Simulation summary

crystal & symmetry & system & method & remark & result & experiment \\
\hline
F₃K₂Na & I4/mmm & - & HSE06+BSE & - & exciton binding energy (lowest direct state) 1.891 eV; energy of the first bright exciton 6.136 eV; index of refraction n at a wavelength of 589 nm accounting for electron-hole attraction 1.462 & - \\
molybdenum diphosphide & C2/m & (001)-plane biaxial strain: -3% & r²SCAN & doubtful: the average over energy may be far from the value at the Fermi level itself, and can even change the other way & density of states within about 0.2 eV of the Fermi energy 0.182 states/eV per atom & - \\
ClFeNaO₆ & P312 & - & HSE06 & - & lowest q = 0 optical phonon frequency ν_opt (minus sign if imaginary) 147.3 cm-1 & - \\
Ca₂MgPt₂ & Immm & - & HSE06 & - & density of states within about 0.2 eV of the Fermi energy 0.331 states/eV per atom & - \\
L12 Ir₃Ti & Pm3̄m & P = 20 GPa & r²SCAN+rVV10 & - & atomic volume 13.5 Å^3/atom & Ir3Ti (Pm-3m) at ambient pressure: volume 14.21 Å³/atom (diffraction) \\
Ba₂LiNS & P4/mmm & - & PBEsol & - & density of states within about 0.2 eV of the Fermi energy 0.179 states/eV per atom; polycrystalline shear modulus in the Voigt-Reuss-Hill approximation 29.20 GPa; aggregate Young's modulus Y (VRH) 73.25 GPa; single-crystal elastic constant C11 109.7 GPa; single-crystal elastic constant C12 40.02 GPa; single-crystal elastic constant C13 16.40 GPa & - \\
AgAlO₄Si & I4̄ & - & PET-OMAD-S (machine-learned potential) & - & atomic volume 13.3 Å^3/atom & - \\
Ba2P & I4/mmm & - & PBEsol & - & atomic volume 33.6 Å^3/atom & - \\